DFT (PBEsol) gives FeCoB$_2$ (Pmc2$_1$, No. 26) a magnetization M of 0.26 μB per atom.
isotropic Eliashberg theory in PBEsol gives PdPb$_3$Bi$_2$ (P4/nmm, No. 129) a superconducting critical temperature T$_c$ from the isotropic Eliashberg equations of 3.8 K.
hybrid DFT (HSE06) gives ordered Ga$_{0.5}$Al$_{1.5}$O$_3$ (R3, No. 146) a calculated energy band gap of 6.84 eV. When Ga0.5Al1.5O3 (alloy, R-3c) is measured, the band gap is 7.88 eV (film, XPS energy-loss onset).
DFT (r2SCAN) gives ScPtSi (Pnma) a formation energy per atom of -1.27 eV atom⁻¹.
hybrid DFT (HSE06) predicts that MoO(SO4) (P-1) (remark: without scattering by spins) has a lattice thermal conductivity κ$_a$ at 300 K (Boltzmann transport, HSE06 hybrid functional) of 3.64 W/mK, a lattice thermal conductivity along the b axis at 300 K from the Boltzmann transport equation with HSE06 of 3.77 W/mK, a κ$_L$,c (300 K, BTE, HSE06) of 3.59 W/mK, an average isotopically pure lattice thermal conductivity at 300 K (BTE, HSE06) of 3.88 W/mK and a highest principal lattice thermal conductivity at 300 K from the Peierls–Boltzmann equation with the HSE06 hybrid functional of 5.67 W/mK.
DFT (r2SCAN) predicts that Zr8N7 (Fm-3m) has a mean atomic volume of 12.9 A^3/atom.
DFT (r2SCAN) gives Cs$_8$AlO$_4$ (I4/mcm, No. 140) a mass per unit volume of 2.76 g/cm3, a cohesive energy (E$_{coh}$) of 3.00 eV atom⁻¹ and an electronic DOS g(E$_F$) of 0.285 per eV per atom.
r2SCAN+U predicts that ZnNi3O2(SeO3)2 (R-3m) has a largest local moment of 1.68 Bohr magnetons, a volume magnetization μ$_{0M}$ of 0.00 T and an E(lowest non-FM order) − E(FM) of -3 meV per magnetic atom.
HSE06, intrinsic part, bands filled at 300 K gives KAuGe (P2$_1$3, No. 198) a σ$_{SH}$ (HSE06) of 174 ħ/e S/cm and a SHC for spin along the spin-current direction (HSE06) of 18 ħ/e S/cm.
r2SCAN+rVV10 predicts that GaGe$_2$AsTe$_6$ (R3, No. 146) has a magnetization M of 0.00 μB per atom.
r2SCAN+rVV10 gives the (2 1 1) ordered Mg$_{0.5}$Hg$_{0.5}$SnP$_2$ surface (I$\bar{4}$2m, No. 121) a surface energy of 0.78 J/m2.
DFT (r2SCAN) gives ZnInGaAs2S (Cm) an incompressibility of 66 GPa.
DFT (r2SCAN) gives Nb$_{19}$Ge$_5$ (Pmmm, No. 47) a mean atomic volume of 17.2 A^3/atom.
DFT (r2SCAN) gives Mg$_2$BN$_2$Cl (R$\bar{3}$m, No. 166) a shear modulus μ of 35 GPa and an elastic modulus of 91 GPa.
r2SCAN+rVV10 gives Ca$_2$MgBi$_2$ (Pm, No. 6) a formation energy per atom of -0.88 eV atom⁻¹.
DFT (r2SCAN) gives CaCu$_4$As$_2$ (R$\bar{3}$m, No. 166) a formation energy per atom of -0.41 eV atom⁻¹.
r2SCAN+rVV10 predicts that YBeGe$_2$ (Cmcm, No. 63) has a plasma frequency along the a axis of 5.28 eV, a plasma frequency along the b axis of 2.30 eV, an ω$_p$ (E ∥ c) of 8.17 eV and a plasma frequency maximized over polarization directions of 8.17 eV.
DFT (r2SCAN) predicts that FeC2 (P-6m2) has a shear modulus μ of 200 GPa and an elastic modulus of 499 GPa.
DFT (r2SCAN) predicts that NaMnB4 (Pbam) has a mass per unit volume of 3.61 g/cm3, a cohesive energy (E$_{coh}$) of 4.91 eV atom⁻¹ and an electronic DOS g(E$_F$) of 0.117 per eV per atom.
DFT (r2SCAN) gives SrCa$_3$Al$_3$Si$_5$ (P3m1, No. 156) a shear modulus μ of 35 GPa and an elastic modulus of 88 GPa.
r2SCAN+rVV10 gives NaYSnTe$_3$ (Imm2, No. 44) a formation energy per atom of -1.11 eV atom⁻¹.
r2SCAN+U gives LaTiSbO$_6$ (P6$_3$22, No. 182) (temperature: 300) a maximum directional κ$_L$ at 300 K from the r2SCAN+U phonon Boltzmann transport equation of 7.09 W/mK, an orientation-averaged κ$_{ph}$ at 300 K with all elements monoisotopic (Boltzmann transport, r2SCAN with a Hubbard U correction) of 6.99 W/mK, a four-phonon scattering fraction for heat-carrying modes at 300 K from the Boltzmann transport equation with r2SCAN+U of 3.6 %, a phonon mean free path at 50% cumulative lattice thermal conductivity at 300 K (BTE, r2SCAN+U) of 38.2 nm, a lattice thermal conductivity along the a axis at 300 K from the Boltzmann transport equation with r2SCAN+U of 7.09 W/mK and a lattice contribution to the thermal conductivity along b at 300 K (Peierls–Boltzmann equation, r2SCAN with a Hubbard U correction) of 7.09 W/mK.
hybrid DFT (HSE06) predicts that Sr$_3$Bi$_4$CdO$_{12}$ (P1, No. 1) has a magnetization M of 0.00 μB per atom.
the bands' velocities (r2SCAN, with PBEsol's spin-orbit correction) gives YTaB$_4$ (P6/mmm, No. 191) (spin-orbit: if heavy) an intraband plasma energy at the r2SCAN level of 4.47 eV.